Calculated properties

We ran r²SCAN on the 193Ir Mössbauer effect in YRhIr (space group #74) and found that its quadrupole splitting (Ir) is -2.91 mm/s, its field gradient Vzz (Ir) is -18.8 ×10²¹ V/m² and its field gradient's asymmetry (Ir) is 0.17. We ran HSE06 on Nb on Hf's site next to interstitial O in monoclinic HfO2 (space group P21/c) and found that its binding energy (positive if they attract) (Fermi level at mid-gap) is 0.67 eV and its binding energy (positive if they attract) (between neutral defects) is 1.20 eV. When barium monofluoride (space group #217) is calculated with r²SCAN, the plasma frequency is 0.23 eV and the rms Fermi velocity is 1.66 ×10⁵ m/s. We ran r²SCAN on LiPdAu2O4 (space group #12) and found that its quadrupole coupling size (Au) is 335 MHz and its highest NQR line (Au) is 169 MHz. We ran r2SCAN+rVV10 and r2SCAN on silicon monoselenide (space group #36) and found that its hole polaron mass is 1.3 m_e. We ran r2SCAN with spin–orbit coupling on PtGeS3 (space group #12) and found that its undoped carriers of each sign (600 K) is 1.6e+14 per cm³. When Cs2B12Cl12 (space group R-3) (at 300 K) is calculated with r²SCAN, the lattice thermal conductivity is 0.18 W/(m K), the isotopically pure lattice thermal conductivity is 0.18 W/(m K), the lattice thermal conductivity in 100 nm grains is 0.17 W/(m K), the lattice thermal diffusivity is 0.15 mm²/s and the heat capacity weighted anharmonic linewidth percent of frequency is 2.7. We ran HSE06 on the point defect Cl_S in cobalt arsenide sulfide (space group #31) (remark: further charges may be stable) and found that its transition level above valence band (+1/0) is 0.45 eV and its transition level below conduction band (+1/0) is 0.37 eV. Measurements on SrCrO4 (P21/c) find a band gap of 2.44 eV (powder, UV-visible diffuse reflectance). We ran G0W0@r2SCAN, plus r2SCAN's shift by spin-orbit coupling on SrCrO4 (space group P21/c) (on the r2SCAN structure) and found that its computed band gap is 5.06 eV. We ran HSE06 on KF5 (space group #2) and found that its computed least direct gap is 4.14 eV and its computed band gap with spin-orbit coupling is 4.14 eV. We ran r2SCAN+rVV10 on Mg2P2Se6 (space group C2/m) and found that its rms displacement along one axis at 0 K (Mg) is 0.062 Å, its rms displacement along one axis at 0 K (P) is 0.046 Å and its rms displacement along one axis at 0 K (Se) is 0.045 Å. We ran r²SCAN on Cu2ZnHfS4 (space group #121) and found that its rms displacement along one axis at 0 K (Cu) is 0.056 Å, its rms displacement along one axis at 0 K (Zn) is 0.050 Å, its rms displacement along one axis at 0 K (Hf) is 0.036 Å and its rms displacement along one axis at 0 K (S) is 0.052 Å. When the point defect W_Ta in Mg2TaN3 (space group #12) is calculated with r2SCAN with HSE06 band edges (remark: further charges may be stable), the classical barrier to nonradiative capture (hole capture at charge 0) is 0.62 eV. When Ag3CrTi3S8 (space group #166) is calculated with r2SCAN with spin–orbit coupling, the orbital moments (spins along c, Cr) is -0.014 μB and the orbital moments (spins along a, Cr) is -0.015 μB. We ran r2SCAN with spin–orbit coupling on Co4Ir3 (space group #71) and found that its magnetic anisotropy constant is 12.8 MJ/m³ and its magnetic anisotropy energy is 1.8 meV per magnetic atom. When Ta2RhPt6 (space group C2/m) is calculated with r²SCAN, the field gradient's asymmetry (Ta) is 0.97. When the 197Au Mössbauer spectrum of BaCeAuSe3 (space group Cmcm) is calculated with r2SCAN+rVV10, the quadrupole splitting (Au) is -1.10 mm/s, the field gradient Vzz (Au) is -9.60 ×10²¹ V/m² and the field gradient's asymmetry (Au) is 0.72. We ran r²SCAN on Ba3NiIr2O9 (space group P63/mmc) and found that its Curie temperature is 166 K, its spin wave stiffness is 103 meV Å² and its exchange stiffness is 1.2 pJ/m. We ran r2SCAN+rVV10 on PaPuBr6 (space group C2/m) and found that its mean Bader basin volume (Pa) is 21.7 Å³, its mean Bader basin volume (Pu) is 23.1 Å³ and its mean Bader basin volume (Br) is 39.9 Å³. When FeNpI6 (space group #162) is calculated with r2SCAN+U+rVV10, the energy above hull is 13 meV/atom. When monolayer HfS2 on Bi(01-12) is calculated with r2SCAN+rVV10, the spacing is 3.246 Å and the change of vacuum level on adding the sheet is 1.036 eV. When Sc2Rh2Au (space group #127) is calculated with r²SCAN, the field gradient Vzz (Au) is 31.8 ×10²¹ V/m², the field gradient's asymmetry (Au) is 0.00, the quadrupole coupling size (Au) is 420 MHz and the highest NQR line (Au) is 210 MHz. We ran r2SCAN+rVV10 on the LaZn5(10-10)/Co2Al9(101) interface and found that its work of separation is 2.50 J/m² and its contact potential is -0.40 eV. When Ba4AuSn (space group #15) is calculated with r²SCAN, the field gradient Vzz (Au) is 28.2 ×10²¹ V/m², the field gradient's asymmetry (Au) is 0.56, the quadrupole coupling size (Au) is 373 MHz, the highest NQR line (Au) is 196 MHz and the field gradient's asymmetry (Sn) is 0.22. We ran r²SCAN on YbB2O4 (space group #60) (at T = 300 K) and found that its heat capacity weighted anharmonic linewidth percent of frequency is 3.1. We ran r²SCAN on K2CoTe3O12 (space group R-3m) and found that its energy above hull is 0.0 meV/atom, its cohesive energy is 3.89 eV/atom, its density is 4.81 g/cm³ and its formation energy with spin-orbit coupling is -1.251 eV/atom. We ran r2SCAN with HSE06 band edges on the point defect Sb_Ge in GeSi2O6 (space group #15) (growth conditions giving the lowest defect formation energy) and found that its formation energy with Fermi level at valence band top (charge +1) is -1.46 eV, its formation energy with Fermi level at valence band top (charge 0) is 1.97 eV and its formation energy with Fermi level at valence band top (charge -1) is 6.12 eV. We ran r2SCAN with HSE06 band edges on the point defect Al_Ti in dizinc titanate (space group #95) (growth conditions giving the lowest defect formation energy) and found that its formation energy with Fermi level at valence band top (charge 0) is 1.61 eV. When the point defect Pb_Bi in sillenite bismuth silicon oxide (growth conditions giving the lowest defect formation energy) is calculated with r2SCAN with HSE06 band edges (remark: further charges may be stable), the formation energy with Fermi level at valence band top (charge +1) is 0.18 eV. When Y(CH3ON)2(HCO2)3 (space group #5) is calculated with r²SCAN, the rms displacement along one axis at 0 K (N) is 0.083 Å, the rms displacement along one axis at 0 K (H) is 0.159 Å, the rms displacement along one axis at 0 K (Y) is 0.039 Å, the rms displacement along one axis at 0 K (C) is 0.071 Å and the rms displacement along one axis at 0 K (O) is 0.073 Å. We ran r2SCAN with spin–orbit coupling on hole carriers in SrCuSbTe3 (space group #11) (remark: The undoped crystal's own electrons and holes change the coefficient by 10 μV/K or more up to 10¹⁹ per cm³ at 600 K and up to 10²⁰ at 900 K, and the second set's often at heavier doping and lower temperature too. Those values, of which some even have their sign reversed, hang on the gap, and on giving electrons and holes the same relaxation time. r2SCAN usually makes a gap too narrow. HSE06 gives these bands a gap of 0.89 eV) and found that its Seebeck coefficient at 300 K (doping 1e+21 per cm³) is 5 μV/K. When the point defect Hf_La in LHO pyrochlore (growth conditions giving the lowest defect formation energy) is calculated with r2SCAN with HSE06 band edges, the formation energy with Fermi level in mid gap is -0.45 eV.